Simulation summary

Compound & Space group & System & Theory & Atomic volume [Å³/atom] & experiment \\
\hline
K$_{2}$TcBr$_{4}$Cl$_{2}$ & I4/mmm, No. 139 & - & r²SCAN+rVV10 & 28.7 & - \\
Ca3HfV12O32 & C2/m & - & r²SCAN+U & 13.1 & - \\
Ag3Sn2 & Cmce & - & r²SCAN+rVV10 & 21.1 & - \\
MnPt7N16 & R-3 & - & DFT-r2SCAN & 9.3 & - \\
Zr$_{3}$Te$_{4}$S$_{2}$ & P3m1, No. 156 & - & HSE06+D3 & 25.9 & - \\
Y$_{2}$SeS & R3m, No. 160 & - & DFT-r2SCAN & 22.7 & - \\
Rb$_{2}$PdF$_{5}$ & P4/mmm, No. 123 & - & r²SCAN+rVV10 & 18.6 & - \\
6H hexagonal perovskite Ba$_{3}$SrTa$_{2}$O$_{9}$ & - & - & DFT-r2SCAN & 16.5 & volume = 16.35 Å³/atom (diffraction) \\
LiPdBi & I4mm, No. 107 & - & DFT-r2SCAN & 18.7 & - \\
Ba$_{2}$CaTi$_{3}$O$_{9}$ & P4/mmm, No. 123 & - & r²SCAN+rVV10 & 12.2 & - \\
CaLuIr$_{4}$ & F-43m, No. 216 & - & DFT-r2SCAN & 17.5 & - \\
Sb2SiS4 & R-3m & - & HSE06+D3 & 21.1 & - \\
SrTeO4 & Pbcn & - & r²SCAN+rVV10 & 15.2 & volume = 15.40 Å³/atom (295 K, diffraction) \\
ZrSe$_{3}$ & P2$_{1}$/m, No. 11 & - & vdW-DF-cx & 23.3 & volume = 23.89 Å³/atom (diffraction) \\
Mo$_{2}$O$_{4}$(P$_{2}$O$_{7}$) & Pnma, No. 62 & - & r²SCAN+U & 14.2 & volume = 13.79 Å³/atom (diffraction) \\
Bi$_{2}$WO$_{6}$ & Pca2$_{1}$, No. 29 & - & DFT-r2SCAN & 13.9 & volume = 13.53 Å³/atom (296 K, diffraction) \\
LiIn$_{2}$I$_{3}$ & Pnma, No. 62 & - & r²SCAN+rVV10 & 36.1 & - \\
Ba$_{3}$MoO$_{6}$ & R-3, No. 148 & - & r²SCAN+rVV10 & 18.2 & - \\
Nb$_{54}$O & P-4m2, No. 115 & no spin & DFT-r2SCAN & 17.9 & - \\
Ca$_{3}$Al$_{8}$OsO$_{16}$ & P1, No. 1 & - & DFT-r2SCAN & 10.4 & - \\
Mg$_{36}$TcIr$_{17}$ & P4/mmm, No. 123 & - & DFT-r2SCAN & 16.6 & - \\
In$_{2}$MoO$_{6}$ & P4$_{2}$/mnm, No. 136 & - & r²SCANh & 12.2 & - \\
Y$_{2}$AuZn$_{16}$ & R3m, No. 160 & - & DFT-r2SCAN & 15.6 & - \\
UPu$_{6}$O$_{12}$ & R-3, No. 148 & - & DFT-r2SCAN & 15.2 & - \\
CrNi$_{31}$ & I4/mmm, No. 139 & - & DFT-r2SCAN & 10.6 & - \\
LaTiGe3 & P63/mmc & - & DFT-r2SCAN & 20.4 & - \\
Hf$_{6}$BeSb$_{2}$ & P-62m, No. 189 & - & r²SCAN+rVV10 & 20.2 & - \\
Ni$_{3}$Pt$_{4}$ & R3, No. 146 & no spin & DFT-r2SCAN & 13.4 & - \\
TbCoGe & Pnma, No. 62 & - & DFT-r2SCAN & 17.8 & - \\
BaSiSe$_{3}$ & C2/m, No. 12 & - & r²SCAN+rVV10 & 28.3 & - \\
In$_{24}$Al$_{7}$BN$_{32}$ & P1, No. 1 & - & r²SCANh & 14.0 & - \\
Hf2ZrN2 & R-3m & - & DFT-r2SCAN & 14.1 & - \\